Computed values

Q: What does PBEsol give for CdNi$_3$O$_4$ (space group Pm-3m) (+1% uniaxial strain along [111], other dimensions held)?
A: The avg. NN distance r$_{NN}$ is 2.155 Å, the minimum first-shell coordination distance d$_{min}$ of Ni is 2.155 Å and the first-shell Ni bond distance (max.) is 2.155 Å.

Task: estimate the MACE-MPA-0 (machine-learned potential) result for LN-type zinc metatitanate.
Answer: E − E(C2/m) -43.35 meV atom⁻¹

Task: estimate the LDA result for hexagonal close-packed ruthenium (+2.25% biaxial strain in the (10-10) plane).
Answer: average DOS within approximately ±0.2 eV of the Fermi level 0.861 states/eV per atom and ⟨v$_F$⟩ 6.186 10⁵ m/s

Q: What does PBEsol give for PbLaScO4 (space group I4mm) (-1.5% uniaxial strain along [001]) (remark: doubtful)?
A: The orientationally averaged effective hole mass (harmonic average) is 0.887 m₀.

Task: estimate the PBE result for LuMn$_6$Ge$_6$ (space group P6/mmm).
Answer: a-axis length 5.165 Å and c 8.100 Å
Experiment gives it a = 5.211, c = 8.134 Å.

Task: estimate the r2SCAN+rVV10 result for PbSn (space group R-3m) (started as CuPt type).
Answer: average volume per atom 28.9 Å^3/atom

Task: estimate the r²SCAN result for TaNb2C3 (space group Immm).
Answer: a-axis length 3.166 Å, unit cell dimension b 4.476 Å, c 9.501 Å, ρ 9.938 g/cc, avg. NN distance r$_{NN}$ 2.230 Å and minimum first-shell coordination distance d$_{min}$ of Nb 2.238 Å

Task: estimate the PBEsol result for Zr$_6$FeTe$_2$ (space group P-62m) (+3% biaxial strain in the (0001) plane, other dimensions held).
Answer: computed band gap E$_g$ 0.00 eV

Task: estimate the EAM (force field) result for TaWMo (space group Fmm2) (+1.5% uniaxial strain along [100]).
Answer: strain energy per atom 2.998 meV atom⁻¹ and uniaxial tensile stress (negative in compression) 3.861 GPa

Task: estimate the PBEsol result for La$_2$ScAlO$_6$ (space group R-3) (-0.8% biaxial strain in the (0001) plane).
Answer: strain perpendicular to the (0001) plane 0.572 %

Task: estimate the rSCAN result for Cr2AlNbSe6 (space group R3) (remark: doubtful: it includes the strain energy of another functional's geometry).
Answer: ΔE$_f$ -0.80 eV/atom

Q: What does HSE06 give for a two-dimensional crystal of hafnium diselenide?
A: The valence band maximum below the vacuum level is 5.96 eV.